DFT results

B3In2P5 (space group Imm2, orthorhombic) was studied in PET-OMAD-S (machine-learned potential), where its volume equals 16.0 Å³ per atom.

When O2Si (P42/mnm) at ambient pressure is measured, the optical gap is 8.75 eV (single crystal, 290 K, optical absorption threshold). Within HSE06 hybrid DFT, beta-cristobalite O2Si (space group Fd-3m, cubic) (external pressure of 4.5 GPa) is found to have a computed smallest direct gap of 7.207 eV.

LiO4PZn (space group I-4, tetragonal) (uniaxial strain ε = +1% along [001]) was studied in DFT (PBEsol), where its lattice constant a equals 4.705 Å, its lattice constant c equals 7.494 Å, its density equals 3.349 g/cm³, its mean distance to the nearest neighbour equals 1.673 Å, its shortest distance from Li to its first shell of neighbours equals 1.987 Å and its longest distance from Li to its first shell of neighbours equals 1.987 Å.

Within PBE+D3(BJ), MoS4Ta (space group P-6m2, hexagonal) (remark: without LO-TO splitting) is found to have a highest zone-center phonon frequency of 447 cm⁻¹.